Calculations on an atomically thin sheet of GeSe₂Sn with r2SCAN (remark: doubtful) yield an E_vac − E_VBM of 4.24 eV.
With PBE+D3, we obtain for a (010) slab of monoclinic Cd₃Se₄TeZn₂ in Cm (thickness t = 6.5 Å) an E_vac − E_VBM of 5.49 eV.
With r²SCAN+D3(BJ), we obtain for an atomically thin sheet of Br₅ClMg₃ an E_vac − E_VBM of 7.72 eV.
Calculations on an atomically thin sheet of rhombohedral SbScSe₂Te in R3m (1 ML) with PBE+D3(BJ) (remark: doubtful) yield an E_vac − E_VBM of 4.60 eV.
With PBEsol, we obtain for a (11-20) slab of wurtzite magnesium oxide in P6₃mc (thickness t = 9.9 Å) an E_vac − E_VBM of 5.70 eV. In the lab, MgO (Fm-3m) shows an ionisation energy of 6.7 eV (MIES).
With r2SCAN, we obtain for an atomically thin sheet of monoclinic Ge₂SSe in P2₁/m (3L) an E_vac − E_VBM of 4.86 eV. Experimentally, Ge2SSe (alloy, Pnma) has an ionisation energy of 5.6 eV (XPS).
Calculations on a sheet of PbSnBr4 in C2/m (2 layers) with PBE0@PBE yield an E_vac − E_VBM of 7.37 eV.
Calculations on a (110) slab of zinc-blende cadmium sulphide in F-43m (thickness t = 16.5 Å) with HSEsol yield an E_vac − E_VBM of 6.69 eV. Experiment gives CdS (phase not stated) an ionisation energy of 6.7 eV (single crystal, (110) face, 1x1 surface).
Calculations on an atomically thin sheet of monoclinic Hf₃S₈Ti in P2/m (2L) with r²SCAN+D3(BJ) yield an E_vac − E_VBM of 6.53 eV.
With PBEsol, we obtain for a (11-20) slab of rhombohedral ZnZrO₃ (zinc zirconate) in R3c (thickness t = 10.6 Å) an E_vac − E_VBM of 6.77 eV.
Calculations on a (11-20) slab of rhombohedral Si₃Sn in R3m (d_slab = 6.1 Å, hydrogen termination) with HSE06@PBE yield an E_vac − E_VBM of 5.19 eV.
With PBEsol, we obtain for an atomically thin sheet of BiSbTe₃ an E_vac − E_VBM of 5.15 eV.
Calculations on a (010) slab of monoclinic AlN₄Sc₃ in P2₁/m (thickness t = 6.2 Å) with PBEsol yield an E_vac − E_VBM of 3.68 eV.
Calculations on an atomically thin sheet of rhombohedral Sb₂Te₃ (antimony(III) telluride) in R-3m (2L) with LDA yield an E_vac − E_VBM of 4.92 eV.
Calculations on the (11-20) surface of Ga2Al3P4As in R3m (3.9 Å film) with r²SCAN+rVV10 yield an E_vac − E_VBM of 6.00 eV.
Calculations on the (100) surface of BSbO4 in I-4 (4.8 Å film) with rSCAN yield an E_vac − E_VBM of 6.62 eV.
Calculations on a (100) slab of tetragonal FNSrZn in P4/nmm (thickness t = 7.3 Å) with HSE06@PBE yield an E_vac − E_VBM of 5.42 eV.
Calculations on a (11-20) slab of rhombohedral AsIn₂P in R3m (thickness t = 4.2 Å) with PBEsol yield an E_vac − E_VBM of 5.25 eV.
With PBE, we obtain for a (110) slab of chalcopyrite magnesium silicon nitride in I-42d (thickness t = 8.2 Å) an E_vac − E_VBM of 5.29 eV.
With r2SCAN, we obtain for a (11-20) slab of trigonal AsGa₂Sb in P3m1 (thickness t = 10.6 Å) an E_vac − E_VBM of 5.01 eV.
Calculations on a (11-20) slab of trigonal CSi₃ in P3m1 (thickness t = 3.4 Å) with PBE+D3(BJ) yield an E_vac − E_VBM of 4.74 eV.
Calculations on an atomically thin sheet of monoclinic PtS₄Sn in P2/m (2L) with PBEsol yield an E_vac − E_VBM of 6.16 eV.
With PBE+D3, we obtain for an atomically thin sheet of S₂Sb₂Se an E_vac − E_VBM of 5.79 eV.
With PBE, we obtain for a sheet of W2SSe3 in P2/m (1 layer) (remark: doubtful) an E_vac − E_VBM of 5.36 eV.